First-principles data

[r²SCAN] cubic FeBe₄Ge (space group F4̄3m, cubic): calculated energy gap = 0.00 eV
[r²SCAN] CsLiMgH4 (space group P21/m): total magnetic moment per atom = 0.00 μ_B/atom
[r²SCAN] Co3WN5 (space group P3m1): maximum on-site magnetic moment = 2.38 μ_B, μ_0M_s = 0.05 T, absolute spin polarisation at the Fermi level = 6 %, energy of the lowest non-ferromagnetic order relative to the ferromagnetic state = -8 meV per magnetic atom
[r²SCAN] orthorhombic magnesium scandium sulfide (space group Cmmm, orthorhombic): cell volume per atom = 19.9 Å³/atom [experimental value: MgSc2S4 (Fd-3m): volume 21.43 Å³/atom (diffraction)]